Simulation summary

Experiment gives SiO2 (P42/mnm) a volume of 7.79 Å³/atom (diffraction). Calculations on rutile-type silica with BKS (force field) yield a volume of 7.6 Å³ per atom.
Calculations on Rb3Ag3Bi2 [P-6m2] with GGA-PBE yield a formation energy of 0.08 eV per atom.
With PET-MAD-S 1.6 (machine-learned potential), we obtain for ordered TiW0.5Mo0.5C2 [C2/m] (+1% equibiaxial strain in (001)) a volume of 10.3 Å³ per atom.
With WC, we obtain for Ni3Cu [Pmmm] a magnetic moment of 0.38 μB per atom.